Calculated properties

In experiments on SrTe (Fm-3m), the smallest direct gap is 3.6 eV (optical spectroscopy). r2SCAN+rVV10 predicts that CsCl-type strontium telluride (#221) has a calculated bandgap energy of 0.84 eV.
r²SCAN gives NaAgHfF6 (#174) a volume of 11.8 Å^3/atom.